{"formula": "Ba2CuSi", "sg": "R3m", "xc": "DFT-r2SCAN", "average volume per atom [Å³ per atom]": 37.3}
{"formula": "TiSeS", "sg": "P3m1", "xc": "rev-vdW-DF2", "average volume per atom [Å³ per atom]": 20.7}
{"formula": "CrICl", "sg": "Pmmn", "xc": "r2SCAN+rVV10", "average volume per atom [Å³ per atom]": 29.0}
{"formula": "L10 AuCu", "lab value": "volume 14.39 Å³/atom (diffraction)", "xc": "DFT-r2SCAN", "average volume per atom [Å³ per atom]": 14.5}
{"formula": "α-Sr3(PO4)2", "sg": "R-3m", "lab value": "volume 12.76 Å³/atom (300 K, diffraction)", "xc": "DFT-r2SCAN", "average volume per atom [Å³ per atom]": 12.8}
{"formula": "AlRu2Y2", "sg": "P4/mbm", "xc": "DFT-r2SCAN", "average volume per atom [Å³ per atom]": 19.9}
{"formula": "AgCs2Br3", "sg": "Pnma", "xc": "r2SCAN+rVV10", "average volume per atom [Å³ per atom]": 38.0}
{"formula": "MnCo2Ge", "sg": "Fm-3m", "xc": "DFT-r2SCAN", "average volume per atom [Å³ per atom]": 11.5}
{"formula": "Pd2IrSc3Sm3", "sg": "P-62m", "xc": "DFT-r2SCAN", "average volume per atom [Å³ per atom]": 23.1}
{"formula": "Ta3Zr4C3N5", "sg": "Cm", "xc": "DFT-r2SCAN", "average volume per atom [Å³ per atom]": 12.4}
{"formula": "CaAu2O4", "sg": "I41/a", "lab value": "volume 12.86 Å³/atom (diffraction)", "xc": "r2SCAN+rVV10", "average volume per atom [Å³ per atom]": 12.8}
{"formula": "alpha-tin(II) oxide", "sg": "P4/nmm", "lab value": "volume 17.48 Å³/atom (diffraction)", "xc": "DFT-r2SCAN", "average volume per atom [Å³ per atom]": 17.9}
{"formula": "ZrAsP", "sg": "P4/nmm", "xc": "DFT-r2SCAN", "average volume per atom [Å³ per atom]": 17.9}
{"formula": "CrIn2GeO8", "sg": "Amm2", "xc": "DFT-PBE", "average volume per atom [Å³ per atom]": 13.9}
{"formula": "Heusler TiRu2Si", "xc": "r2SCAN+rVV10", "average volume per atom [Å³ per atom]": 13.2}
{"formula": "Cs4S7", "sg": "P1", "xc": "r2SCAN+rVV10", "average volume per atom [Å³ per atom]": 33.7}
{"formula": "SnPbRbTe2Cl", "sg": "Pmn21", "xc": "DFT-HSE06", "average volume per atom [Å³ per atom]": 35.2}
{"formula": "MoTeO6", "sg": "R-3", "xc": "r2SCAN+D4", "average volume per atom [Å³ per atom]": 11.9}
{"formula": "Ti2HfBa3O9", "sg": "Cm", "xc": "r2SCAN+rVV10", "average volume per atom [Å³ per atom]": 13.2}
{"formula": "ReTm6O12", "sg": "R-3", "lab value": "volume 13.15 Å³/atom (diffraction)", "xc": "DFT-r2SCAN", "average volume per atom [Å³ per atom]": 12.8}
{"formula": "Ca2CN2Cl2", "sg": "C2/m", "xc": "DFT-r2SCAN", "average volume per atom [Å³ per atom]": 18.3}
{"formula": "Co2FeSi6", "sg": "Immm", "xc": "DFT-r2SCAN", "average volume per atom [Å³ per atom]": 12.6}
{"formula": "K8O10P2", "sg": "C2/m", "xc": "DFT-r2SCAN", "average volume per atom [Å³ per atom]": 18.0}
{"formula": "Zr2TlBBr2", "sg": "P-3m1", "xc": "DFT-r2SCAN", "average volume per atom [Å³ per atom]": 23.3}